Simulation summary

## YRu2P2 (I4/mmm)
r2SCAN meta-GGA results
volume: 16 Å³ per atom

## monoclinic In2CuSn (Pm)
DFT (PBEsol) results
volume: 22 Å³ per atom

## tetragonal Nb2Ni4Al3Ge3 (I4/mmm), at p = 20 GPa
HSE06 hybrid DFT results
volume: 12 Å³ per atom

## cubic MgYPdGa (F-43m)
BEEF-vdW results
volume: 20 Å³ per atom

## rhombohedral Y2PtTe (R3m)
HSE12 results
volume: 27 Å³ per atom

## Ta2CrFe (Fm-3m), +2% biaxial strain in the (001) plane
DFT-LDA results
volume: 14 Å³ per atom

## orthorhombic ordered In0.25Al0.75P0.75Sb0.25 (Pmm2), -3% (001) biaxial strain
PET-OMAD-S (machine-learned potential) results
volume: 23 Å³ per atom

## cubic PtAl7 (Fm-3m)
r2SCAN meta-GGA results
volume: 15 Å³ per atom

## trigonal InSiO3 (P-31m)
r²SCAN+D3(BJ)-ATM results
volume: 13 Å³ per atom

## marcasite-type RuSb2 (Pnnm)
TM results
volume: 21 Å³ per atom
measured: volume = 21.05 Å³/atom (diffraction)

## orthorhombic LaYPtCu (Amm2)
r2SCAN meta-GGA results
volume: 24 Å³ per atom

## orthorhombic ZrNb2Mo (Cmmm)
HSE06 hybrid DFT results
volume: 18 Å³ per atom

## hexagonal Ba2Ga3Si (P6/mmm), -2% (11-20) biaxial strain
PET-OMat-S (machine-learned potential) results
volume: 28 Å³ per atom

## cubic MgTiAuZn (F-43m)
DFT-LDA results
volume: 16 Å³ per atom

## CsGaS2-mC16 (C2/c)
DFT (PBEsol) results
volume: 30 Å³ per atom
measured: volume = 30.83 Å³/atom (diffraction)

## hexagonal VWRuC (P-6m2)
SCAN results
volume: 12 Å³ per atom

## Ga7AlAs7Sb (R3m)
r2SCAN meta-GGA results
volume: 24 Å³ per atom

## tetragonal Hf2Nb2Zn (I4/mmm)
HSE06 hybrid DFT results
volume: 19 Å³ per atom

## CaMgRh2N2 (P4/mmm)
DFT-LDA results
volume: 14 Å³ per atom

## rhombohedral Ba2La4SO7 (R3m)
BLYP results
volume: 23 Å³ per atom

## hexagonal SrPt2Al9 (P6/mmm)
PET-OMat-S (machine-learned potential) results
volume: 19 Å³ per atom

## rhombohedral ordered In0.5Al2.5N2As (R3), +2.4% (0001) biaxial strain
DFT-LDA results
volume: 16 Å³ per atom

## Zn6TiO8 (Fm-3m), -1.5% uniaxial strain along [111]
DFT (PBEsol) results
volume: 10 Å³ per atom

## cubic CsK3AuCl3 (Pm-3m), -1.5% (111) biaxial strain
DFT (PBEsol) results
volume: 35 Å³ per atom

## alpha-SnS (Pnma), -1% uniaxial strain along [001]
PET-OMat-S (machine-learned potential) results
volume: 26 Å³ per atom
measured: unstrained SnS (Pnma): volume = 24.19 Å³/atom (diffraction)

## AgIn (P21/m)
HISS results
volume: 21 Å³ per atom

## orthorhombic HfMoC (Fmmm)
PET-OMat-S (machine-learned potential) results
volume: 13 Å³ per atom

## orthorhombic PtAsS (Pmn21)
r²SCAN+rVV10 results
volume: 18 Å³ per atom

## cubic RhIrAl2 (Fm-3m)
PET-OMAD-S (machine-learned potential) results
volume: 13 Å³ per atom

## rhombohedral ordered Ge0.1Si0.9 (R3m)
r2SCAN meta-GGA results
volume: 20 Å³ per atom

## orthorhombic GaN (Cmc21)
r2SCAN meta-GGA results
volume: 11 Å³ per atom
measured: GaN (P63mc): volume = 11.52 Å³/atom (diffraction)

## monoclinic Sr2Sb2O2S3 (C2/m), -1.2% (001) biaxial strain
MACE-MPA-0 (machine-learned potential) results
volume: 22 Å³ per atom